Computed values

With r2SCAN, we obtain for the point defect v(Cd)^× (site 1 of 2) in cadmium oxide (Pmmn) (supercell of 24 atoms, under cadmium-rich conditions) an E_form of 5.6 eV.
With HISS, we obtain for the (11-20) face of CsYMnBr6 (P312) (7.0 Å thick) (remark: doubtful: it includes the strain energy of another functional's geometry) a surface energy γ of 0.1 J/m2.
Calculations on Ba2Pd4Zn3Ga (P-4m2) with SG4 yield an electronic DOS in a window of about ±0.4 eV centered on the Fermi energy of 0.453 states/eV per atom.
With PBEsol, we obtain for the point defect Cd(Bi) (6-fold site) in Bi3SbO7 (P-1) (1 out of 12) a total magnetic moment per cell of 0.999 μB and a largest single-site spin moment (m_max) of 0.123 μB.
Calculations on a (110)-cut slab of YbIr (thickness ≈ 12 Å, Pd substituted for the outermost Ir) with PBEsol (remark: doubtful) yield a workfunction of 3.2 eV.
With r2SCAN, we obtain for the (110) face of VPt8 (I4/mmm) (5.9 Å thick) an electronic DOS in a window of about ±0.2 eV centered on the Fermi energy of 0.871 states/eV per atom.
With r2SCAN, we obtain for the (111) face of UGe3 (Pm-3m) (9.6 Å thick) an electronic DOS in a window of about ±0.2 eV centered on the Fermi energy of 1.241 states/eV per atom.
With r2SCAN+SOC, we obtain for the point defect H(i)^× in Ba2Au4Zn3Ga (P-4m2) (30-atom host supercell) an electronic DOS in a window of about ±0.4 eV centered on the Fermi energy of 0.412 states/eV per atom.
Calculations on the (110) face of Zr2NbAu (P4/mmm) (9.7 Å thick) with HSE03 yield a workfunction of 4.1 eV.
Calculations on the point defect Sc(Ta) (site 2 of 3) in ZrTaC2 (P3m1) (1 out of 9) with SG4 yield an electronic DOS in a window of about ±0.4 eV centered on the Fermi energy of 0.260 states/eV per atom.
With r2SCAN, we obtain for the (001) surface of FePt3Ga (C2/c) (6.6 Å film) an electronic DOS in a window of about ±0.2 eV centered on the Fermi energy of 0.513 states/eV per atom and a largest single-site spin moment (m_max) of 3.519 μB.
In the lab, Yb4Rh7Sb6 (Im-3m) shows a = 8.659 Å (single crystal, single-crystal X-ray diffraction). With r2SCAN, we obtain for Yb4Rh7Sb6 (Im-3m) a lattice parameter along the a axis of 8.718 angstrom.
Calculations on the point defect Tl(In) in Ti4InN2S (P-6m2) (1 out of 4) with optB86b-vdW yield an electronic DOS in a window of about ±0.4 eV centered on the Fermi energy of 0.510 states/eV per atom.
With HISS, we obtain for the (010) face of SrNiF4 (Cmc2_1) (7.2 Å thick) (remark: not the ground state) a net magnetization of 0.3 μB/atom.
With r2SCAN, we obtain for Ti substituting for As (6-fold site) in As2Se3 (C2/m) (12.5% Ti) a total magnetic moment per cell of 1 μB and a largest single-site spin moment (m_max) of 0.825 μB.
Calculations on Sr2In3GaO8 (R-3m) with r2SCAN yield a formation energy from the elements of -2.2 eV per atom.
Calculations on an isolated sheet of tin(II) bromide (P-3m1) (thickness 1 layer) with MS-PBEl yield a VBM depth below vacuum of 6.5 eV.
With r2SCAN, we obtain for the (010) face of InPd4Sb3 (Imm2) (11.2 Å thick) a workfunction of 5.0 eV.
With TM, we obtain for molybdenum(III) oxide (R-3c) an electronic DOS in a window of about ±0.4 eV centered on the Fermi energy of 0.176 states/eV per atom.
Calculations on the point defect Mo(Nb) in niobium monosulfide (P3m1) (1 out of 18) with r2SCAN+SOC (remark: doubtful: it includes the strain energy of another functional's geometry) yield a ΔE_sub of 1.5 eV.
With HSE06, we obtain for the point defect v(As)^× (site 2 of 2) in ordered GaAs0.4Sb0.6 (Cm) (30-atom cell, chemical potentials of the pure elements) (remark: doubtful: it includes the strain energy of another functional's geometry) an E_form of 3.6 eV.
With HSE12s, we obtain for the (100) face of RbCuFCl2 (I4/mcm) (10.9 Å thick) a workfunction of 6.5 eV.
With r2SCAN, we obtain for the point defect v(Si)^× in ordered Ge0.875Si0.125 (Pm) (32-atom host supercell) (remark: doubtful: the moment doesn't fit the electron count, so bands are partly filled on this k-mesh) a total magnetic moment per cell of 0.518 μB and a largest single-site spin moment (m_max) of 0.129 μB.
Calculations on the (100) face of SmNi2Ge2 (I4/mmm) (4.1 Å thick) with HSE12 yield a calculated bandgap energy of 0.0 eV.
With r2SCAN+rVV10, we obtain for CoAg2Cu (R3m) a net magnetization of 0.5 μB/atom.
With LDA, we obtain for the point defect v(Pt)^× (next to 8 Al, 5 Pt and 1 Ru) in RuRhPt2Al4 (P4mm) (32-atom cell, chemical potentials of the pure elements) (remark: doubtful: it includes the strain energy of another functional's geometry) an E_form of 2.0 eV.
With optPBE-vdW, we obtain for the (100) face of WRuNi2 (I4/mmm) (3.6 Å thick) (remark: doubtful: it includes the strain energy of another functional's geometry) a surface energy γ of 2.6 J/m2.
With r2SCAN, we obtain for HfVO4 (P2/c) a largest single-site spin moment (m_max) of 0.833 μB.
Calculations on CaGa4O7 (C2/c) with MS-B86bl (remark: doubtful: it includes the strain energy of another functional's geometry) yield a formation energy from the elements of -2.0 eV per atom.
Calculations on MgCdHg2S4 (I-42m) with HISS yield a calculated widest band gap in the vicinity of the Fermi level of 2.137 eV and a calculated energy of the lowest unoccupied state relative to the highest occupied state of 2.137 eV.
With HSE06, we obtain for the (110) face of YSc2Ir3 (P4/mmm) (4.6 Å thick) a workfunction of 3.8 eV.
Calculations on the point defect Sn(i)^× in Zr2SnS6 (P-3m1) (36-atom cell, chemical potentials of the pure elements) with rVV10 yield an E_form of 1.0 eV.